Simulation summary

PrCu2Si2 (space group I4/mmm) by DFT (r2SCAN) -> upper limit of the phonon spectrum 391 cm⁻¹, ⟨ωph⟩ 202 cm⁻¹, Debye temperature from the first moment of the phonon density of states 387 K, widest gap in the phonon density of states 97 cm⁻¹, zero-point energy (ZPE) 37.6 meV atom⁻¹, cv at 298 K 0.351 J/(g K)
BaGaAlTe4 (space group P4/nbm, tetragonal) by r2SCAN+rVV10 -> upper limit of the phonon spectrum 354 cm⁻¹, maximum ωLO(Γ) 354 cm⁻¹, ⟨ωph⟩ 129 cm⁻¹, Debye temperature from the first moment of the phonon density of states 248 K, widest gap in the phonon density of states 69 cm⁻¹, zero-point energy (ZPE) 24.0 meV atom⁻¹
CaCTeO5 (space group Pbca, orthorhombic) by DFT (r2SCAN) -> upper limit of the phonon spectrum 1559 cm⁻¹, ⟨ωph⟩ 469 cm⁻¹, Debye temperature from the first moment of the phonon density of states 899 K, widest gap in the phonon density of states 273 cm⁻¹, zero-point energy (ZPE) 87.2 meV atom⁻¹, cv at 298 K 0.527 J/(g K)
C16H10CdN6S2 (space group P-1, triclinic) by r2SCAN+rVV10 -> upper limit of the phonon spectrum 3207 cm⁻¹, maximum ωLO(Γ) 3207 cm⁻¹, ⟨ωph⟩ 996 cm⁻¹, Debye temperature from the first moment of the phonon density of states 1910 K, widest gap in the phonon density of states 991 cm⁻¹, zero-point energy (ZPE) 185.2 meV atom⁻¹
HfSb (space group P2_13, cubic) by DFT (r2SCAN) -> upper limit of the phonon spectrum 194 cm⁻¹, ⟨ωph⟩ 126 cm⁻¹, Debye temperature from the first moment of the phonon density of states 243 K, widest gap in the phonon density of states 0 cm⁻¹, zero-point energy (ZPE) 23.5 meV atom⁻¹, cv at 298 K 0.161 J/(g K)
K2SrNb6Cl18 (space group R-3) by DFT (r2SCAN) -> upper limit of the phonon spectrum 365 cm⁻¹, ⟨ωph⟩ 184 cm⁻¹, Debye temperature from the first moment of the phonon density of states 354 K, widest gap in the phonon density of states 23 cm⁻¹, zero-point energy (ZPE) 34.3 meV atom⁻¹, cv at 298 K 0.457 J/(g K)
BaSr2CrO5 (space group I4/mcm, tetragonal) by r2SCAN+U -> upper limit of the phonon spectrum 792 cm⁻¹, maximum ωLO(Γ) 786 cm⁻¹, ⟨ωph⟩ 273 cm⁻¹, Debye temperature from the first moment of the phonon density of states 523 K, widest gap in the phonon density of states 286 cm⁻¹, zero-point energy (ZPE) 50.7 meV atom⁻¹
K2P2O5F2 (space group C2/c) by DFT (r2SCAN) -> upper limit of the phonon spectrum 1336 cm⁻¹, maximum ωLO(Γ) 1336 cm⁻¹, ⟨ωph⟩ 427 cm⁻¹, Debye temperature from the first moment of the phonon density of states 820 K, widest gap in the phonon density of states 169 cm⁻¹, zero-point energy (ZPE) 79.5 meV atom⁻¹
Rb2Te2 (space group Pbam, orthorhombic) by r2SCAN+rVV10 -> upper limit of the phonon spectrum 165 cm⁻¹, ⟨ωph⟩ 76 cm⁻¹, Debye temperature from the first moment of the phonon density of states 145 K, widest gap in the phonon density of states 42 cm⁻¹, zero-point energy (ZPE) 14.1 meV atom⁻¹, cv at 298 K 0.231 J/(g K)
tarapacaite (K2CrO4) by DFT (r2SCAN) -> upper limit of the phonon spectrum 991 cm⁻¹, maximum ωLO(Γ) 991 cm⁻¹
Hf3Cu4Si2 (space group P-62m) by DFT (r2SCAN) -> upper limit of the phonon spectrum 389 cm⁻¹, ⟨ωph⟩ 193 cm⁻¹, Debye temperature from the first moment of the phonon density of states 370 K, widest gap in the phonon density of states 87 cm⁻¹, zero-point energy (ZPE) 35.9 meV atom⁻¹, cv at 298 K 0.244 J/(g K)
C7H6BFO3 (space group P-1) by r2SCAN+rVV10 -> upper limit of the phonon spectrum 3424 cm⁻¹, maximum ωLO(Γ) 3424 cm⁻¹, ⟨ωph⟩ 1042 cm⁻¹, Debye temperature from the first moment of the phonon density of states 1999 K, widest gap in the phonon density of states 1352 cm⁻¹, zero-point energy (ZPE) 193.8 meV atom⁻¹
TlAgUSe3 (space group Cmcm, orthorhombic) by r2SCAN+rVV10 -> upper limit of the phonon spectrum 195 cm⁻¹
Zn2SnS4 (space group I-42m, tetragonal) by DFT (r2SCAN) -> upper limit of the phonon spectrum 375 cm⁻¹, maximum ωLO(Γ) 375 cm⁻¹, ⟨ωph⟩ 209 cm⁻¹, Debye temperature from the first moment of the phonon density of states 400 K, widest gap in the phonon density of states 44 cm⁻¹, zero-point energy (ZPE) 38.8 meV atom⁻¹
CuSeO4 (space group P-1, triclinic) by DFT (r2SCAN) -> upper limit of the phonon spectrum 914 cm⁻¹, maximum ωLO(Γ) 908 cm⁻¹, ⟨ωph⟩ 394 cm⁻¹, Debye temperature from the first moment of the phonon density of states 756 K, widest gap in the phonon density of states 258 cm⁻¹, zero-point energy (ZPE) 73.3 meV atom⁻¹
YZnPO (space group R-3m, rhombohedral) by DFT (r2SCAN) -> upper limit of the phonon spectrum 578 cm⁻¹, maximum ωLO(Γ) 578 cm⁻¹, ⟨ωph⟩ 248 cm⁻¹, Debye temperature from the first moment of the phonon density of states 476 K, widest gap in the phonon density of states 28 cm⁻¹, zero-point energy (ZPE) 46.1 meV atom⁻¹
AcBr3 (space group P6_3/m, hexagonal) by r2SCAN+rVV10 -> upper limit of the phonon spectrum 164 cm⁻¹, maximum ωLO(Γ) 164 cm⁻¹, ⟨ωph⟩ 101 cm⁻¹, Debye temperature from the first moment of the phonon density of states 194 K, widest gap in the phonon density of states 0 cm⁻¹, zero-point energy (ZPE) 18.8 meV atom⁻¹
BaMnSbF (space group P4/nmm, tetragonal) by r2SCAN+rVV10 -> upper limit of the phonon spectrum 325 cm⁻¹, maximum ωLO(Γ) 322 cm⁻¹, ⟨ωph⟩ 147 cm⁻¹, Debye temperature from the first moment of the phonon density of states 281 K, widest gap in the phonon density of states 8 cm⁻¹, zero-point energy (ZPE) 27.3 meV atom⁻¹
alpha-SnTe by r2SCAN+rVV10 (remark: may be too low, without LO-TO splitting) -> upper limit of the phonon spectrum 133 cm⁻¹
TlMnAs3S6 (space group P31c, trigonal) by DFT (r2SCAN) -> upper limit of the phonon spectrum 394 cm⁻¹, maximum ωLO(Γ) 394 cm⁻¹, ⟨ωph⟩ 181 cm⁻¹, Debye temperature from the first moment of the phonon density of states 347 K, widest gap in the phonon density of states 30 cm⁻¹, zero-point energy (ZPE) 33.6 meV atom⁻¹
Ca2TiSn2O8 (space group C2/m, monoclinic) by DFT (r2SCAN) -> upper limit of the phonon spectrum 689 cm⁻¹, maximum ωLO(Γ) 689 cm⁻¹, ⟨ωph⟩ 353 cm⁻¹, Debye temperature from the first moment of the phonon density of states 676 K, widest gap in the phonon density of states 0 cm⁻¹, zero-point energy (ZPE) 65.6 meV atom⁻¹
ordered Sr0.75Ca0.25S (space group P4/mmm, tetragonal) by r2SCAN+rVV10 -> upper limit of the phonon spectrum 322 cm⁻¹, maximum ωLO(Γ) 322 cm⁻¹, ⟨ωph⟩ 171 cm⁻¹, Debye temperature from the first moment of the phonon density of states 328 K, widest gap in the phonon density of states 0 cm⁻¹, zero-point energy (ZPE) 31.8 meV atom⁻¹
SrRh2Ge2 (space group I4/mmm, tetragonal) by DFT (r2SCAN) -> upper limit of the phonon spectrum 258 cm⁻¹, ⟨ωph⟩ 164 cm⁻¹, Debye temperature from the first moment of the phonon density of states 315 K, widest gap in the phonon density of states 42 cm⁻¹, zero-point energy (ZPE) 30.6 meV atom⁻¹, cv at 298 K 0.268 J/(g K)
Rb2PbPuSe4 (space group P2/m, monoclinic) by r2SCAN+rVV10 (remark: may be too low, without LO-TO splitting) -> upper limit of the phonon spectrum 174 cm⁻¹
L21 Co2TiSi by DFT (r2SCAN) -> upper limit of the phonon spectrum 403 cm⁻¹, ⟨ωph⟩ 253 cm⁻¹, Debye temperature from the first moment of the phonon density of states 485 K, widest gap in the phonon density of states 0 cm⁻¹, zero-point energy (ZPE) 47.0 meV atom⁻¹, cv at 298 K 0.452 J/(g K)
L12 Cu3Au (space group Pm-3m) by DFT (r2SCAN) -> upper limit of the phonon spectrum 229 cm⁻¹, ⟨ωph⟩ 142 cm⁻¹, Debye temperature from the first moment of the phonon density of states 273 K, widest gap in the phonon density of states 0 cm⁻¹, zero-point energy (ZPE) 26.5 meV atom⁻¹, cv at 298 K 0.246 J/(g K) [observed: Debye temperature = 285 K (ordered L1_2, calorimetric)]
CsCl-type TlI by r2SCAN+rVV10 -> upper limit of the phonon spectrum 88 cm⁻¹, maximum ωLO(Γ) 88 cm⁻¹, ⟨ωph⟩ 46 cm⁻¹, Debye temperature from the first moment of the phonon density of states 88 K, widest gap in the phonon density of states 0 cm⁻¹, zero-point energy (ZPE) 8.5 meV atom⁻¹ [observed: TlI (Cmcm): Debye temperature = 103 K (polycrystal, calorimetric, specific heat at 1.7-20 K)]
TeO3 (space group P6_322, hexagonal) by DFT (r2SCAN) -> upper limit of the phonon spectrum 832 cm⁻¹, maximum ωLO(Γ) 832 cm⁻¹, ⟨ωph⟩ 418 cm⁻¹, Debye temperature from the first moment of the phonon density of states 802 K, widest gap in the phonon density of states 70 cm⁻¹, zero-point energy (ZPE) 77.7 meV atom⁻¹
CaRhIn (space group Pnma, orthorhombic) by DFT (r2SCAN) -> upper limit of the phonon spectrum 206 cm⁻¹, ⟨ωph⟩ 129 cm⁻¹, Debye temperature from the first moment of the phonon density of states 248 K, widest gap in the phonon density of states 0 cm⁻¹, zero-point energy (ZPE) 24.0 meV atom⁻¹, cv at 298 K 0.280 J/(g K)
CuScTe2 (space group R3m, rhombohedral) by r2SCAN+rVV10 (remark: may be too low, without LO-TO splitting) -> upper limit of the phonon spectrum 279 cm⁻¹
YCrS3 (space group Pnma) by DFT (r2SCAN) -> upper limit of the phonon spectrum 359 cm⁻¹, ⟨ωph⟩ 220 cm⁻¹, Debye temperature from the first moment of the phonon density of states 422 K, widest gap in the phonon density of states 0 cm⁻¹, zero-point energy (ZPE) 40.9 meV atom⁻¹, cv at 298 K 0.474 J/(g K)
PdAuF4 (space group C2/c, monoclinic) by DFT (r2SCAN) (remark: has imaginary modes; may be too low, without LO-TO splitting) -> upper limit of the phonon spectrum 522 cm⁻¹